Y₂MnMoO₆ (space group P2₁/c)
functional: r2SCAN+U
V/N: 12.2 A^3/atom

hexagonal SrNiO₃ (space group P6₃/mmc)
functional: DFT-PBE
V/N: 12.3 A^3/atom

TiO (space group Fm-3m)
functional: DFT-PBE
V/N: 9.8 A^3/atom
experiment: volume = 9.89 Å³/atom (diffraction)

Mo₂O₃(PO₄)₂ (space group C2/m)
functional: r2SCAN+U
V/N: 13.1 A^3/atom
experiment: Mo2O3(PO4)2 (Pnma): volume = 13.79 Å³/atom (diffraction)

Ca₄La₃Au₃ (space group P6₃mc)
functional: DFT (r2SCAN)
V/N: 32.4 A^3/atom

anticotunnite Na₂S
functional: DFT (r2SCAN)
V/N: 21.1 A^3/atom
experiment: Na2S (Fm-3m): volume = 23.39 Å³/atom (diffraction)

Cs₂Cd₅Te₆ (space group P-4m2)
functional: r2SCAN+rVV10
V/N: 38.3 A^3/atom

AgIO₃ (space group C2)
functional: DFT-PBEsol
V/N: 16.6 A^3/atom
experiment: AgIO3 (Pca21): volume = 15.94 Å³/atom (diffraction)